With r2SCAN, we obtain for Fr2KRhF6 (space group Fm-3m) an atomic volume of 19.2 Å3/atom. Calculations on LaPt₂ZnGa₂ (space group No. 164) with r2SCAN yield an atomic volume of 19.0 Å3/atom. Calculations on MgCrO₄·5H₂O (space group No. 2) with r2SCAN+rVV10 yield an atomic volume of 8.8 Å3/atom. Experimentally, it has a volume of 9.14 Å³/atom (296 K, diffraction). Calculations on NaAu3TiSe4 (space group P-43m) with r2SCAN+rVV10 yield an atomic volume of 25.4 Å3/atom. With r2SCAN+rVV10, we obtain for AgCm₂Cl₈ (space group No. 12) an atomic volume of 23.8 Å3/atom. Calculations on MnF₂ (space group No. 205) with r2SCAN+U yield an atomic volume of 12.0 Å3/atom. Measurements on MnF2 (P42/mnm) find a volume of 13.11 Å³/atom (diffraction). Calculations on Mg₁₆AgAl₁₂ (space group No. 8) with r2SCAN yield an atomic volume of 19.5 Å3/atom. With r2SCAN, we obtain for Ga7Al3 (space group P-1) an atomic volume of 17.7 Å3/atom.